DFT results

1. CaAg₄Al₂ [I4/mmm]: DFT (r2SCAN) total magnetic moment per atom 0.0 μ_B/atom
2. double perovskite Ba₂LuSbO₆: DFT (r2SCAN) total magnetic moment per atom 0.0 μ_B/atom
3. MgCdO2 [R-3m]: r²SCAN+rVV10 total magnetic moment per atom 0.0 μ_B/atom
4. MnOs₃ [Pmmm]: DFT (r2SCAN) total magnetic moment per atom 0.0 μ_B/atom
5. Pd21Pb2P6 [Fm-3m]: DFT (r2SCAN) total magnetic moment per atom 0.0 μ_B/atom
6. Nb₂Pt₃ [Immm]: DFT (r2SCAN) total magnetic moment per atom 0.0 μ_B/atom
7. La₂GaN₃ [C2/c]: hybrid DFT (HSE06) total magnetic moment per atom 0.0 μ_B/atom
8. Ca₁₆Cr₁₅TeO₄₈ [P-1]: r²SCAN+U (remark: the magnetic order is undecided) total magnetic moment per atom 0.3 μ_B/atom
9. Sr₃Ni₄Zn₄ [I-43m]: DFT (r2SCAN) total magnetic moment per atom 0.0 μ_B/atom
10. Ca₆TiO₈ [Fm-3m]: r²SCAN+U total magnetic moment per atom 0.0 μ_B/atom
11. Mg₃Zn₁₂SnSe₁₆ [I-4m2]: r²SCANh total magnetic moment per atom 0.0 μ_B/atom
12. stishovite (SiO₂) [P4₂/mnm]: B3LYP total magnetic moment per atom 0.0 μ_B/atom
13. Ba₈Sr₇Bi₈PdIn₈O₄₈ [P1]: B3LYP total magnetic moment per atom 0.0 μ_B/atom
14. Cu₈As [I4/mmm]: DFT (r2SCAN) total magnetic moment per atom 0.0 μ_B/atom
15. Bi₇Cu₁₆MnO₃₂ [C2]: r²SCAN+U total magnetic moment per atom 0.0 μ_B/atom
16. Mg₂Ga₂S₅ [P-3m1]: HSE06+D3 total magnetic moment per atom 0.0 μ_B/atom
17. Mg15SnTa8N24 [P1]: r²SCANh total magnetic moment per atom 0.0 μ_B/atom
18. double perovskite Cs₂NaYBr₆: r²SCAN+rVV10 total magnetic moment per atom 0.0 μ_B/atom
19. BaPbO3 [Imma]: DFT (r2SCAN) total magnetic moment per atom 0.0 μ_B/atom
20. Sr₂Pt₄In₃ [Cmce]: DFT (r2SCAN) total magnetic moment per atom 0.0 μ_B/atom
21. YAu₃ [Pmmn]: DFT (r2SCAN) total magnetic moment per atom 0.0 μ_B/atom
22. GaO [Imm2]: r²SCAN+rVV10 total magnetic moment per atom 0.0 μ_B/atom
23. EuRhIn [Pnma]: DFT (r2SCAN) total magnetic moment per atom 2.3 μ_B/atom [measured: saturation moment per atom 2.233 μB (4 K, magnetisation at 5.5 T)]
24. Co₂PdS₄ [Fd-3m]: DFT (r2SCAN) total magnetic moment per atom 0.0 μ_B/atom